DFT results

GGA-PBEsol gives tetragonal InMgRuZr (space group P4mm) a volume of 19 Å³ per atom. Stillinger-Weber (force field) gives trigonal ordered Cd0.8Hg0.2S (space group P3m1) (uniaxial [0001] strain of +0.8%) a volume of 25 Å³ per atom. MACE-MPA-0 (machine-learned potential) gives hexagonal Ni7Si4 (space group P-6m2) a volume of 12 Å³ per atom. PET-OMat-S (machine-learned potential) gives trigonal ordered Hg0.25Cd0.75S0.75Se0.25 (space group P3m1) a volume of 27 Å³ per atom. GGA-PBEsol gives PbLaScO4 (space group I4mm) (+3% uniaxial strain along [001]) a volume of 15 Å³ per atom. PET-OMAD-S (machine-learned potential) gives monoclinic As2BaNi2 (space group C2/m) a volume of 19 Å³ per atom. PET-MAD-S 1.6 (machine-learned potential) gives Ag2CuAl (space group P3m1) (+1.6% uniaxial strain along [11-20]) a volume of 15 Å³ per atom. CHGNet 0.3.0 (machine-learned potential) predicts that rhombohedral C5WZr4 (space group R-3m) has a volume of 13 Å³ per atom. PET-OMat-S (machine-learned potential) gives monoclinic ordered PtGe0.25Si0.75 (space group Pm) (uniaxial [100] strain of -1.2%) a volume of 16 Å³ per atom. rSCAN predicts that trigonal ordered Ga0.5Al0.5P (space group P3m1) has a volume of 20 Å³ per atom. r²SCAN gives monoclinic GaIn2N4Y (space group Pm) a volume of 15 Å³ per atom. r²SCAN predicts that trigonal ordered AlAs0.5Sb0.5 (space group P3m1) (uniaxial [1-100] strain of +2%) has a volume of 26 Å³ per atom. optB88-vdW predicts that tetragonal copper(II) oxide (CuO) (space group P4_2/mmc) has a volume of 11 Å³ per atom. In experiments on CuO (C2/c), the volume is 9.85 Å³/atom (diffraction). GGA-PBE predicts that zincblende Si0.5Ge0.5 (space group F-43m) has a volume of 22 Å³ per atom. MACE-MPA-0 (machine-learned potential) predicts that α-copper indium diselenide (uniaxial [110] strain of +0.75%) has a volume of 25 Å³ per atom. In the lab, unstrained CuInSe2 (I-42d) shows a volume of 24.30 Å³/atom (293 K, diffraction). GGA-PBEsol gives cubic KLaNbO6Ru (space group F-43m) (uniaxial [111] strain of -3%) a volume of 12 Å³ per atom. GGA-PBEsol gives trigonal Co2Si6Zr (space group P-3m1) (-2% (11-20) biaxial strain) a volume of 14 Å³ per atom. LDA predicts that rhombohedral Ca3O9W2 (space group R-3c) has a volume of 12 Å³ per atom. GGA-PBEsol predicts that rhombohedral ordered Hf0.2Zr0.4Ti0.4N (space group R3m) (+1.5% (0001) biaxial strain) has a volume of 11 Å³ per atom. AM05 predicts that tetragonal Br6CrRb3 (space group I4/mmm) (under an applied pressure of 4 GPa) has a volume of 34 Å³ per atom. PET-OMat-S (machine-learned potential) predicts that orthorhombic GePtSiTi (space group Pmn2_1) has a volume of 16 Å³ per atom. CHGNet 0.3.0 (machine-learned potential) gives monoclinic N6NbTi5 (space group C2/m) (-3% (001) biaxial strain) a volume of 10 Å³ per atom. GGA-PBEsol gives monoclinic ordered In0.5Al0.5GaO3 (space group Cm) (uniaxial [100] strain of +1.2%) a volume of 11 Å³ per atom. GGA-PBE predicts that orthorhombic ordered Sb0.5As1.5Ga (space group Imm2) has a volume of 26 Å³ per atom.